DFT results

MnCoPtNi (space group Pmmm)
functional: SevenNet-l3i5 (machine-learned potential)
remark: without LO-TO splitting
top zone-centre optical mode: 249 1/cm

NbSiC₂ (space group P-4m2), 67% unlike-species pairs, Pm ordering
functional: PBE
ΔE vs. R3m order: 112.8 meV per atom

SrAl₂ZrO₆ (space group P4/mmm)
functional: PBEsol
m_e*: 0.59 m0

K₂LiBiCl₆ (space group P4/mmm)
functional: PBE
softest optical mode frequency at q = 0 (negative if unstable): -41.02 1/cm

tungsten phosphide (space group I4₁md)
functional: PBEsol
ρ_calc: 12.47 g/cm^3
mean nearest-neighbor separation: 2.447 Å
unit cell dimension a: 3.210 Å
unit-cell parameter c: 11.11 Å
average distance from the W site to its 6 nearest neighbors: 2.451 Å
expt.: WP (MnP type, Pnma): density 12.06 g/cm³ (direct density measurement)

Cd₃ZnSe₄ (space group P3m1), under +3% shear between [11-20] and [1-100]
functional: GLLB-SC
directional harmonic mean hole mass ⟨1/m_h*⟩⁻¹: 0.293 m0

SnSiGe2 (space group R3m)
functional: PET-OMat-S (machine-learned potential)
remark: without LO-TO splitting
top zone-centre optical mode: 365 1/cm

zinc thioaluminate (space group Fd-3m)
functional: PET-OMat-S (machine-learned potential)
enthalpy of formation: -1.0 eV/atom

Ba₃HfSnO₇ (space group I4mm), same cell size and shape as Sr₃HfSnO₇
functional: PBEsol
mean nearest-neighbor separation: 2.164 Å
first-shell ⟨d⟩ at the Ba site: 2.800 Å

PbZnS₂ (space group P6₃mc)
functional: r2SCAN+rVV10
remark: without LO-TO splitting
top zone-centre optical mode: 354 1/cm

normal spinel magnesium orthostannate (space group Fd-3m), at p = 5 GPa
functional: PBEsol
softest optical mode frequency at q = 0 (negative if unstable): 150.4 1/cm
mean clamped-ion dielectric constant: 3.808
mean long-wavelength refractive index: 1.951
birefringence Δn (n_e − n_o): 0.000

SnCO₄ (space group C2/m)
functional: PBE
calculated energy gap: 1.4 eV

CoPd₂NiGe₄ (space group Pm), uniaxially strained by +0.75% along [001]
functional: optB88-vdW
DOS within ~0.2 eV of E_F: 0.316 states/eV per atom

GeSe2 (space group P-3m1)
functional: rev-vdW-DF2
softest optical mode frequency at q = 0 (negative if unstable): 107.0 1/cm

NbSSe (space group P-6m2), uniaxially strained by -1.5% along [0001]
functional: PBE+D3(BJ)
remark: doubtful
DOS within ~0.4 eV of E_F: 0.694 states/eV per atom

Al6P5As (space group P-4m2), at 2 GPa
functional: PBEsol
calculated minimum direct band gap: 1.319 eV

HfNiGe (space group F-43m), on the lattice of HfNiSn
functional: LAK
highest spin magnetic moment among all atomic sites: 0.000 μB

vacancy-ordered double perovskite Cs2PtCl6 (space group Fm-3m)
functional: LDA
calculated minimum direct band gap: 1.864 eV
expt.: optical gap 2.16 eV (powder)

InGaSeTe (space group R3m), +2.4% biaxial strain in the (0001) plane
functional: RPBE+D3
calculated minimum direct band gap: 0.224 eV

PbB2SnO6 (space group R-3)
functional: MACE-MPA-0 (machine-learned potential)
enthalpy of formation: -2.1 eV/atom

zinc-blende CdS (space group F-43m), -3% biaxial strain in the (001) plane
functional: PBEsol
ρ_calc: 4.968 g/cm^3
mean nearest-neighbor separation: 2.506 Å
minimum distance from S to its nearest neighbors: 2.506 Å
longest S–X distance (X = first-shell neighbor): 2.506 Å
strain component in the direction normal to (001): 4.303 %
expt.: unstrained CdS (cubic, F-43m): density 4.82 g/cm³

Na4BrCl3 (space group Pm-3m), +1.5% biaxial strain in the (001) plane
functional: r2SCAN+D3(BJ)
volume per atom: 23 Å³ per atom

willemite-II silicon nitride
functional: PBE
remark: doubtful: it includes the strain energy of another functional's geometry
ΔE relative to P63/m: 99.21 meV per atom

α-lithium aluminum oxide, +0.5% (0001) biaxial strain
functional: WC
softest optical mode frequency at q = 0 (negative if unstable): 257.6 1/cm

IrCuAl (space group P3m1), at p = 9 GPa
functional: r²SCAN
volume per atom: 13 Å³ per atom

WS2 (space group P63/mmc), -0.5% biaxial strain in the (0001) plane
functional: PBE+D3(BJ)
volume per atom: 17 Å³ per atom
expt.: unstrained WS2 (P63/mmc): volume 17.68 Å³/atom (diffraction)

BaAl₂ZrO₆ (space group R32), at p = 3 GPa
functional: PET-OMAD-S (machine-learned potential)
volume per atom: 11 Å³ per atom

α-PbO (space group P4/nmm)
functional: HSE06@PBE
calculated minimum direct band gap: 3.234 eV
expt.: smallest direct gap 2.84 eV (300 K, optical absorption)

CsRu₂O₆ (space group Fd-3m)
functional: PBE
remark: doubtful: it includes the strain energy of another functional's geometry
enthalpy of formation: -1.1 eV/atom

zinc silicon nitride (space group R3m), at p = 9 GPa
functional: PET-OMAD-S+D3(BJ) (machine-learned potential)
volume per atom: 10 Å³ per atom

marcasite-type iron diphosphide (space group Pnnm), +1.5% (001) biaxial strain
functional: PBEsol
m_e*: 1.04 m0

Pd₂Ni₂SiGe₃ (space group Pm), under biaxial strain of +3% in the (001) plane, other dimensions fixed
functional: PBEsol
mean nearest-neighbor separation: 2.399 Å
minimum distance from Pd to its nearest neighbors: 2.477 Å
longest Pd–X distance (X = first-shell neighbor): 3.046 Å